Simulation summary

We ran HISS on ZrPtAg (I4mm) and found that its average volume per atom is 18 Å³ per atom.
We ran AM05 on Sn5GeC4 (No. 44) and found that its average volume per atom is 18 Å³ per atom.
We ran PBEsol on Na2AlF5 (No. 123) and found that its average volume per atom is 13 Å³ per atom.
When Mg5NbO6 (C2/m) is calculated with HISS, the average volume per atom is 10 Å³ per atom.
We ran PET-OMat-S (machine-learned potential) on Na2ClI (No. 122) and found that its average volume per atom is 37 Å³ per atom.
We ran r2SCAN on BaCaMgTe3 (Cmcm) (-1.5% biaxial strain in the (100) plane) and found that its average volume per atom is 34 Å³ per atom.
We ran r2SCAN on SrLiIn4Pd2 (No. 71) and found that its average volume per atom is 22 Å³ per atom.
We ran r2SCAN on AlPd2Cu (No. 225) and found that its average volume per atom is 14 Å³ per atom.
We ran r²SCAN+SOC on Ca2LaCu (No. 99) and found that its average volume per atom is 32 Å³ per atom.
When Ba2CaBi2 (No. 164) is calculated with PBEsol+D3(BJ), the average volume per atom is 39 Å³ per atom.
We ran MACE-MPA-0 (machine-learned potential) on GaAlNP (R3m) (at 4 GPa) and found that its average volume per atom is 15 Å³ per atom.
We ran Tersoff (force field) on SiGe (Imm2) and found that its average volume per atom is 23 Å³ per atom.
When CaAuAs (No. 187) (+1.5% uniaxial strain along [1-100]) is calculated with PBEsol, the average volume per atom is 22 Å³ per atom.
When CoAlGe (No. 129) (+1% biaxial strain in the (110) plane) is calculated with PET-OMat-S (machine-learned potential), the average volume per atom is 15 Å³ per atom.
We ran r2SCAN on Ga2NAs (No. 160) (at 6 GPa) and found that its average volume per atom is 16 Å³ per atom.
We ran SevenNet-0 (machine-learned potential) on Sc3N2 (No. 166) and found that its average volume per atom is 15 Å³ per atom.
We ran PBEsol on ZnSiN2 (zinc silicon nitride) (No. 160) and found that its average volume per atom is 10 Å³ per atom.
When Rb2NaCaF6 (No. 225) is calculated with HSE06, the average volume per atom is 18 Å³ per atom.
When MoCrN (No. 129) is calculated with r2SCAN, the average volume per atom is 11 Å³ per atom.
When MgPd5 (No. 65) (-1.2% biaxial strain in the (001) plane) is calculated with PET-MAD-S 1.6 (machine-learned potential), the average volume per atom is 15 Å³ per atom.
When La4In2O (No. 139) is calculated with HSE03, the average volume per atom is 30 Å³ per atom.
When scheelite yttrium orthoniobate (+2.4% biaxial strain in the (001) plane) is calculated with r2SCAN, the average volume per atom is 13 Å³ per atom. In experiments on unstrained YNbO4 (C2/c), the volume is 12.36 Å³/atom (diffraction).
When PtTeSe (No. 156) is calculated with TM, the average volume per atom is 22 Å³ per atom.
We ran HSE06 on MgVGe (P4/nmm) (at 4 GPa) and found that its average volume per atom is 16 Å³ per atom.